First-principles data

Compound & Symmetry & Case & Functional & Remark & Result & measured \\
\hline
ZrGe3 & Cmcm & - & DFT-HSE06 & - & minimum optical phonon frequency ω$_{min}$ at the Γ point (imaginary modes negative) 35.47 cm^-1 & - \\
Li$_{2}$RaGeSe$_{4}$ & #121 & - & DFT-r2SCAN & - & directionally averaged hole effective mass (harmonic mean) 0.853 m_0 & - \\
Ni$_{2}$Mo$_{2}$AgCu$_{3}$ & #99 & - & PET-OMat-S (machine-learned potential) & - & minimum optical phonon frequency ω$_{min}$ at the Γ point (imaginary modes negative) 60.52 cm^-1 & - \\
ordered W$_{0.75}$Mo$_{0.25}$N & #42 & - & DFT-PBEsol & - & density of electronic states g(E) within roughly 0.4 eV on either side of the Fermi level 0.511 states/eV per atom; ΔE vs. Imm2 order 0.658 meV/atom & - \\
ScB$_{4}$As$_{5}$ & #82 & - & MVS & - & directionally averaged hole effective mass (harmonic mean) 0.511 m_0 & - \\
Z phase (NbCrN) & - & +1.6% (100) biaxial strain & DFT-r2SCAN & - & unit-cell parameter c 7.476 Å; crystallographic density D$_{x}$ 7.767 g cm⁻³; avg. NN distance r$_{NN}$ 2.098 Å; shortest N nearest-neighbour distance 2.070 Å; distance from N to its farthest first-shell neighbor 2.381 Å; out-of-plane strain normal to (100) -1.011 % & unstrained NbCrN (P4/nmm): a = 3.029, c = 7.36 Å (powder X-ray diffraction) \\
CuCaAlSe$_{3}$ & #8 & - & DFT (LDA) & - & theoretical energy band gap 0.6 eV & - \\
Si$_{3}$Ge$_{6}$C & #160 & uniaxial [0001] strain of +2%, laterally clamped & DFT-r2SCAN & - & avg. NN distance r$_{NN}$ 2.283 Å; shortest Ge nearest-neighbour distance 2.292 Å; distance from Ge to its farthest first-shell neighbor 2.500 Å & - \\
C$_{10}$H$_{10}$Cl$_{4}$N$_{2}$Pt & #12 & - & GW (G0W0 from HSE06) & - & theoretical energy band gap 3.3 eV & - \\
CrIr5 & Cmmm & spins up-up-down & MS-PBEl & doubtful & volume per atom 14 Å3/atom & - \\
HfNi$_{2}$Si$_{2}$ & #139 & uniaxial [110] strain of +1%, laterally clamped & DFT-PBEsol & - & density of electronic states g(E) within roughly 0.2 eV on either side of the Fermi level 0.519 states/eV per atom; energy relative to the unstrained structure 1.065 meV/atom; uniaxial stress (+ tensile, − compressive) 2.764 GPa & - \\
SnCdGe2As4 & P1 & - & DFT-r2SCAN & - & crystallographic density D$_{x}$ 5.484 g cm⁻³; avg. NN distance r$_{NN}$ 2.519 Å; cell parameter a 7.006 Å; cell parameter along the b axis 7.825 Å; unit-cell parameter c 12.40 Å; average distance from the Sn site to its 4 nearest neighbors 2.685 Å & - \\